Calculated properties

Sn2PtS6 (C2/m) (at 6 GPa) was studied in HSE06+D3(BJ), where its cell volume per atom equals 18.7 Å3/atom.
La8P3NS3 (R-3m) (-2% biaxial strain in the (10-10) plane) was studied in PET-OMat-S (machine-learned potential), where its cell volume per atom equals 26.6 Å3/atom.
D03 Ni3Sn was studied in OFR2, where its cell volume per atom equals 12.5 Å3/atom. Measurements on it find a volume of 13.37 Å³/atom (diffraction).
Within GGA-PBEsol, AgCuF6 (R-3) is found to have a cell volume per atom of 13.6 Å3/atom.
LuV2 (P6/mmm) was studied in LDA, where its cell volume per atom equals 16.6 Å3/atom.
Within rev-vdW-DF2, γ-InSe (R3m) (-2.4% biaxial strain in the (10-10) plane) is found to have a cell volume per atom of 28.9 Å3/atom.
CdSnGePAs (P1) was studied in r²SCAN, where its cell volume per atom equals 24.1 Å3/atom.
Within r²SCAN, Au3Al (Immm) is found to have a cell volume per atom of 16.9 Å3/atom.
KSeO4 (P-1) was studied in r²SCAN, where its cell volume per atom equals 17.0 Å3/atom.
Within HSE, Ag2CdSiS3Te (Cm) is found to have a cell volume per atom of 24.5 Å3/atom.
Within GFN1-xTB (tight binding), PbSiGe6 (I-4) (-0.75% equibiaxial strain in (110)) is found to have a cell volume per atom of 25.5 Å3/atom.
Hf3Mn2Ag (P4/mmm) was studied in GGA-PBEsol, where its cell volume per atom equals 16.5 Å3/atom.